Calculated properties

Q: What does LDA give for a (0001) slab of corundum-type indium sesquioxide (9.7 Å film)?
A: The specific surface energy is 1.4 J m-2.

Q: What does PBE+D3(BJ) give for SnS2 [P42/nmc] (remark: doubtful)?
A: The average ε∞ is 6.941 and the isotropically averaged refractive index n(λ → ∞) is 2.635.
When SnS2 (P-3m1) is measured, the electronic permittivity is 7.6 (in the basal plane) and the refractive index is 2.85 (at 589 nm, middle principal value).